vdW-DF-cx run on thiospinel Cr2FeS4 finished: heat of formation = -0.66 eV/atom [experiment: formation enthalpy = -488 kJ/mol, or -0.723 eV per atom (at 298 K, by galvanic cell measurements)]
PET-OMATPES (a learned potential that was trained on r²SCAN), at its own relaxed structure and not DFT's run on Ag2Y (space group I4/mmm) finished: heat of formation = -0.33 eV/atom [experiment: formation enthalpy = -79.8 kJ/mol (high-temperature direct synthesis calorimetry)]
PBE+D3 run on ZrCl4 (space group P2/c) finished: heat of formation = -1.93 eV/atom [experiment: formation enthalpy = -982 kJ/mol (298 K)]
r²SCAN+rVV10 run on Na3Li(SO4)2·6H2O (space group R3c) finished: heat of formation = -1.49 eV/atom
optB86b-vdW run on β-GeS2 finished: heat of formation = -0.34 eV/atom [experiment: formation enthalpy = -125 kJ/mol (at 298 K, by fluorine bomb calorimetry)]
r²SCAN+rVV10, corrected for spin-orbit coupling run on Pb2Nb2O15Se4 (space group C2/c) finished: heat of formation = -1.58 eV/atom
OFR2 run on hexagonal WC finished: heat of formation = -0.23 eV/atom [experiment: formation enthalpy = -41 kJ/mol (simple hexagonal metal sublattice, 298 K)]
RPBE run on Ir2Ho (space group Fd-3m) finished: heat of formation = -0.81 eV/atom
HSE06, corrected for spin-orbit coupling run on Ta2NiO6 (space group P4_2/mnm) finished: heat of formation = -2.65 eV/atom
PBEsol run on B2 TiOs (space group Pm-3m) finished: heat of formation = -0.70 eV/atom
revPBE run on L12 PtFe3 finished: heat of formation = -0.09 eV/atom
OFR2 run on chalcopyrite AgAlSe2 (space group I-42d) finished: heat of formation = -0.64 eV/atom
HSE06, corrected for spin-orbit coupling run on gamma-WAg2O4 (space group Fd-3m) finished: heat of formation = -1.25 eV/atom [experiment: WAg2O4 (phase not stated): formation enthalpy = -221.2 kcal/mol, or -1.37 eV/atom (298 K)]
r²SCAN run on ZnAl2O4 spinel (space group Fd-3m) finished: heat of formation = -2.90 eV/atom [experiment: formation enthalpy = -493.6 kcal/mol (gahnite, 298 K)]
PBE run on La3Si2 (space group P4/mbm) finished: heat of formation = -0.63 eV/atom
LDA run on layered perovskite RuSr2O4 (space group I4/mmm) finished: heat of formation = -2.48 eV/atom
PBE0 run on C15 HfZn2 (space group Fd-3m) finished: heat of formation = -0.23 eV/atom
vdW-DF2 run on AuRbI3 (space group C2/m) finished: heat of formation = -0.74 eV/atom
BEEF-vdW run on δ-Ni2Si finished: heat of formation = -0.52 eV/atom [experiment: formation enthalpy = -33.5 kcal/mol, or -0.484 eV/atom (298 K)]
r²SCAN+U run on MnLiPO4 (space group Pnma) finished: heat of formation = -2.53 eV/atom
BLYP run on CuN3 (space group I41/a) finished: heat of formation = 0.60 eV/atom [experiment: formation enthalpy = 66.7 kcal/mol (298 K, azide)]
PBEsol run on UB4 (space group P4/mbm) finished: heat of formation = -0.50 eV/atom [experiment: formation enthalpy = -245.6 kJ/mol (tetragonal, 298 K)]
rVV10 run on Ga3Ce3Ge2O10S3 (space group P-62c) finished: heat of formation = -2.21 eV/atom
LDA run on sphene (TiCaSiO5) (space group C2/c) finished: heat of formation = -3.41 eV/atom [experiment: TiCaSiO5 (titanite, P21/c): formation enthalpy = -2601.4 kJ/mol, or -3.3702 eV/atom (298.15 K)]